tetragonal Zr2Si (I4/mcm, no. 140) (+0.75% uniaxial strain along [001]) was studied in LDA, where its N(E) within ~0.2 eV of EF equals 0.573 states/eV per atom.

CaLaIrZn (Amm2) was studied in HSE06, where its N(E) within ~0.2 eV of EF equals 0.521 states/eV per atom, its average band velocity magnitude at EF equals 4.136 10⁵ m/s, its isotropic shear modulus μ (Hill approximation) equals 25.13 GPa, its Young's modulus (Voigt–Reuss–Hill average) equals 65.82 GPa, its polycrystalline Poisson's ratio ν (Hill average) equals 0.310 and its isotropic aggregate VP equals 3.540 km/s.

Within PBEsol, rhombohedral RuGaCl6 (R-3, no. 148) (+3% biaxial strain in the (0001) plane, other dimensions held) is found to have a N(E) within ~0.2 eV of EF of 0.541 states/eV per atom, a spin polarisation in the vicinity of the Fermi level of -66.48 %, a highest spin moment of any atom of 0.645 μ_B, a strain energy of 8.500 meV/atom and a ⟨σ∥⟩ (tension positive) of 2.047 GPa.

Sc2MnIr2NiAl2 (P-4m2) was studied in PBEsol+SOC, where its N(E) within ~0.2 eV of EF equals 0.746 states/eV per atom, its highest spin moment of any atom equals 1.947 μ_B and its largest magnitude of the atomic orbital moment μL equals 0.091 μ_B.

Within r2SCAN+rVV10, tetragonal LaIr2Ga2 (P4/nmm, no. 129) is found to have a N(E) within ~0.2 eV of EF of 0.423 states/eV per atom.

Zr2MnZn (P4/mmm) (at 7.5 GPa) was studied in r2SCAN, where its N(E) within ~0.2 eV of EF equals 0.702 states/eV per atom and its average band velocity magnitude at EF equals 3.587 10⁵ m/s.

tetragonal W2B (I4/mcm, no. 140) (+3.6% shear strain between [001] and [100]) was studied in rev-vdW-DF2, where its N(E) within ~0.2 eV of EF equals 0.560 states/eV per atom.

cubic WSi (P213, no. 198) (+4.5% uniaxial strain along [111], other dimensions held) was studied in r2SCAN, where its N(E) within ~0.2 eV of EF equals 0.580 states/eV per atom, its strain energy equals 36.00 meV/atom and its uniaxial tensile stress (negative in compression) equals 17.04 GPa.

Within PBEsol, tetragonal ZrVCu2Pb4 (P4mm, no. 99) is found to have a N(E) within ~0.2 eV of EF of 0.665 states/eV per atom, a spin polarisation in the vicinity of the Fermi level of 23.69 %, an elastic modulus C11 of 111.7 GPa, an elastic modulus C12 of 59.59 GPa, an elastic modulus C13 of 63.15 GPa and an elastic modulus C33 of 120.0 GPa.

orthorhombic NiRuCu3 (Imm2, no. 44) (+1.12% shear strain between [010] and [100]) was studied in HISS, where its N(E) within ~0.2 eV of EF equals 0.451 states/eV per atom, its strain energy equals 0.487 meV/atom and its shearing stress equals 1.223 GPa.

Within SOGGA, U2NBiTe2 (P-4m2) is found to have a N(E) within ~0.2 eV of EF of 2.440 states/eV per atom, a spin polarisation in the vicinity of the Fermi level of 85.26 % and a highest spin moment of any atom of 2.254 μ_B.

orthorhombic MnFe3Co3 (Fmm2, no. 42) was studied in MS-B86bl, where its N(E) within ~0.2 eV of EF equals 0.661 states/eV per atom, its spin polarisation in the vicinity of the Fermi level equals -22.37 % and its highest spin moment of any atom equals 2.910 μ_B.

Within WC, orthorhombic CuPt2NiAl4 (Cmmm, no. 65) is found to have a N(E) within ~0.2 eV of EF of 0.299 states/eV per atom.

tetragonal Co3CuAl4 (P4/mmm, no. 123) (+2.4% uniaxial strain along [100], other dimensions held) was studied in AM05, where its N(E) within ~0.2 eV of EF equals 0.442 states/eV per atom.

Within r2SCAN-L, tetragonal TiAu2Zn (P4/mmm, no. 123) is found to have a N(E) within ~0.2 eV of EF of 0.543 states/eV per atom, an average band velocity magnitude at EF of 5.595 10⁵ m/s, a spin polarisation in the vicinity of the Fermi level of 32.80 % and a highest spin moment of any atom of 0.795 μ_B.

Zr2CoRh (Cmmm) was studied in BEEF-vdW, where its N(E) within ~0.2 eV of EF equals 1.038 states/eV per atom.

NpRu2Ge2 (I4/mmm) was studied in r2SCAN+SOC, where its N(E) within ~0.2 eV of EF equals 0.685 states/eV per atom, its highest spin moment of any atom equals 3.583 μ_B and its largest magnitude of the atomic orbital moment μL equals 2.606 μ_B.

Within r2SCAN, orthorhombic Zr3NbTi2Ge4 (Amm2, no. 38) (+0.8% biaxial strain in the (100) plane) is found to have a N(E) within ~0.2 eV of EF of 0.737 states/eV per atom, a strain energy of 1.660 meV/atom and a ⟨σ∥⟩ (tension positive) of 1.945 GPa.

Hf6GaN (R-3) was studied in LDA, where its N(E) within ~0.2 eV of EF equals 0.784 states/eV per atom.

Within r2SCAN-L, ZrCo3Al2 (P4/mmm) is found to have a N(E) within ~0.2 eV of EF of 0.573 states/eV per atom.

Within r2SCAN, rhombohedral TiNbMo2O6 (R3, no. 146) (at 2.5 GPa) is found to have a N(E) within ~0.2 eV of EF of 0.220 states/eV per atom, a spin polarisation in the vicinity of the Fermi level of -85.98 % and a highest spin moment of any atom of 1.814 μ_B.

tetragonal UAg2Ge2 (I4/mmm, no. 139) was studied in LDA, where its N(E) within ~0.2 eV of EF equals 1.748 states/eV per atom, its spin polarisation in the vicinity of the Fermi level equals 74.45 % and its highest spin moment of any atom equals 2.210 μ_B.

monoclinic Ga3Te4 (C2/m, no. 12) was studied in r2SCAN, where its N(E) within ~0.2 eV of EF equals 0.206 states/eV per atom.

Within vdW-DF-cx, monoclinic Rb2NbBr2I4 (C2/m, no. 12) is found to have a N(E) within ~0.2 eV of EF of 0.983 states/eV per atom.

cubic Cd2MnReO6 (Fm-3m, no. 225) was studied in r2SCAN (remark: doubtful), where its N(E) within ~0.2 eV of EF equals 0.433 states/eV per atom, its spin polarisation in the vicinity of the Fermi level equals -2.81 % and its highest spin moment of any atom equals 3.649 μ_B.

HfZr4Zn5 (P4/mmm) (+1.6% uniaxial strain along [100]) was studied in vdW-DF, where its N(E) within ~0.2 eV of EF equals 0.305 states/eV per atom.

monoclinic Ba2Zn2Sn (C2/c, no. 15) (on the lattice of Ba2Au2Sn) was studied in r2SCAN, where its N(E) within ~0.2 eV of EF equals 0.654 states/eV per atom.

orthorhombic Pb2FeTaO6 (Pmm2, no. 25) was studied in MS2 (remark: not the ground state), where its N(E) within ~0.2 eV of EF equals 0.069 states/eV per atom, its spin polarisation in the vicinity of the Fermi level equals -45.65 % and its highest spin moment of any atom equals 4.032 μ_B. Experimentally, Pb2FeTaO6 (alloy, R3m) has an ordered moment of 3.08 μB (for Fe, 10 K, neutron powder diffraction).

orthorhombic RhAu4 (Immm, no. 71) was studied in rVV10, where its N(E) within ~0.2 eV of EF equals 0.829 states/eV per atom.

tetragonal Ag2Ni5 (I4/mmm, no. 139) was studied in PBEsol, where its N(E) within ~0.2 eV of EF equals 1.331 states/eV per atom, its spin polarisation in the vicinity of the Fermi level equals -68.79 %, its isotropic shear modulus μ (Hill approximation) equals 62.22 GPa, its Young's modulus (Voigt–Reuss–Hill average) equals 167.4 GPa, its elastic modulus C11 equals 276.3 GPa and its elastic modulus C12 equals 111.0 GPa.

tetragonal La2Pd2Tl (P4/mbm, no. 127) was studied in OFR2 (remark: doubtful), where its N(E) within ~0.2 eV of EF equals 0.554 states/eV per atom.

Within r2SCAN, hexagonal Hf4AlC2Se (P-6m2, no. 187) (+0.75% biaxial strain in the (0001) plane) is found to have a N(E) within ~0.2 eV of EF of 0.180 states/eV per atom, a strain energy of 1.925 meV/atom and a ⟨σ∥⟩ (tension positive) of 2.497 GPa.